Computed values

| Compound | Symmetry | System | Method | Result | observed |
|---|---|---|---|---|---|
| SrTiO3 | Amm2 | - | HSE06 | calculated lowest direct bandgap 3.738 eV | SrTiO3 (cubic perovskite, Pm-3m): smallest direct gap = 3.75 eV (Γ-Γ) |
| rhombohedral AlAs2B4P3 | R3m, rhombohedral | - | HSE06 | calculated lowest direct bandgap 2.487 eV | - |
| tetragonal Ag2BaSe4Si | I-42m, tetragonal | - | HSE06 | calculated lowest direct bandgap 2.004 eV | - |
| rhombohedral Cu2NbO6V | R3, rhombohedral | ε_[0001] = -1.5%, uniaxial | HSE06 | calculated lowest direct bandgap 1.930 eV; strain energy E_s 1.145 meV/atom; uniaxial stress (tension positive) -1.619 GPa | - |
| Ta2O5 | C2/m | at 3 GPa | HSE06 | calculated lowest direct bandgap 3.544 eV; median optical excitation energy 9.228 eV | Ta2O5 (Amm2) at ambient pressure: band gap = 4.0 eV (powder, diffuse reflectance) |
| hexagonal SZn | P63mc, hexagonal | - | HSE06 | calculated lowest direct bandgap 3.403 eV | SZn (cubic, F-43m): band gap = 3.68 eV (298 K) |
| triclinic C26H34N4 | P-1, triclinic | under an applied pressure of 3 GPa | HSE06+D3 | calculated lowest direct bandgap 2.166 eV; harmonic mean of the directional hole effective masses 1.148 m_0 | - |
| HgCuO | P21/m | - | HSE06 | calculated lowest direct bandgap 0.854 eV | - |
| vacancy-ordered double perovskite Cs2PtCl6 | Fm-3m | - | LDA | calculated lowest direct bandgap 1.871 eV | optical gap = 2.16 eV (powder) |
| trigonal AcBi2Li2Na | P-3m1, trigonal | at the lattice parameters of NaLi2AcSb2 | PBEsol | calculated lowest direct bandgap 0.766 eV | - |
| orthorhombic C5H10CdN4O4S2 | P212121, orthorhombic | - | PBEsol+D3(BJ) | calculated lowest direct bandgap 3.607 eV | - |
| SbNS2F6 | C2/m | - | r2SCAN+D3(BJ) | calculated lowest direct bandgap 2.801 eV | - |
| monoclinic Cl3F3GeSi | C2/m, monoclinic | - | DD-r2SCANH | calculated lowest direct bandgap 8.889 eV | - |
| InAl5P2As4 | Cm | on the lattice of InAl5P2Sb4 | HSEsol | calculated lowest direct bandgap 1.219 eV | - |
| triclinic BaO5SrY2 | P-1, triclinic | - | HSE06 | calculated lowest direct bandgap 4.748 eV | - |
| cubic AgCl6FrKLu | F-43m, cubic | - | r2SCAN | calculated lowest direct bandgap 4.531 eV | - |
| orthorhombic Cd4PbS3Se2 | Imm2, orthorhombic | - | r2SCAN+rVV10 | calculated lowest direct bandgap 1.390 eV | - |
| SrW2Se6 | C2/m | - | HSE06 | calculated lowest direct bandgap 0.986 eV; median optical excitation energy 3.025 eV | - |
| monoclinic HgS2Zn | P21/m, monoclinic | - | r2SCAN+rVV10 | calculated lowest direct bandgap 1.122 eV | - |
| rhombohedral CrH3Li3O3 | R3, rhombohedral | - | LDA+U | calculated lowest direct bandgap 1.763 eV | - |
| Ga4AlAs3Sb2 | Imm2 | at 0.5 GPa | HSE06 | calculated lowest direct bandgap 1.011 eV | - |
| trigonal Ac2I2Si | P-3m1, trigonal | +2% isotropic strain within the (0001) plane | rMS-RPBEl | calculated lowest direct bandgap 0.619 eV | - |
| monoclinic O4Ru | C2/c, monoclinic | +1.5% strain along [100], no Poisson relaxation | r2SCAN+D3(BJ) | calculated lowest direct bandgap 2.667 eV | - |
| monoclinic Ag2BiGaGeO6 | C2, monoclinic | - | HSE06 | calculated lowest direct bandgap 3.618 eV; median optical excitation energy 7.719 eV | - |
| monoclinic HfNaO5P | C2/c, monoclinic | - | HSE06 | calculated lowest direct bandgap 6.460 eV | - |
| monoclinic PbSe2Zn | C2/m, monoclinic | - | r2SCAN | calculated lowest direct bandgap 1.114 eV | - |
| orthorhombic HfO4Ti | Pmmn, orthorhombic | - | r2SCAN | calculated lowest direct bandgap 2.701 eV | - |
| monoclinic C2O4Sn | C2/c, monoclinic | - | vdW-DF-cx | calculated lowest direct bandgap 2.483 eV | - |
| orthorhombic Ag2HgS4Si | Pmn21, orthorhombic | -4.5% isotropic strain within the (001) plane | evGW0@r2SCAN | calculated lowest direct bandgap 1.589 eV; median optical excitation energy 6.455 eV | - |
| beta-O2Te | - | ε_[001] = -0.8%, uniaxial | HSE06+D3 | calculated lowest direct bandgap 3.444 eV | unstrained O2Te (Pbca): optical gap = 3.7 eV (optical absorption) |
| CdSc2SnO6 | R3 | +1% uniaxial strain along [0001] | r2SCANh | calculated lowest direct bandgap 4.107 eV; median optical excitation energy 9.232 eV | - |
| P2-CoNaO2 | P63/mmc, hexagonal | - | HSE06 | calculated lowest direct bandgap 4.153 eV | - |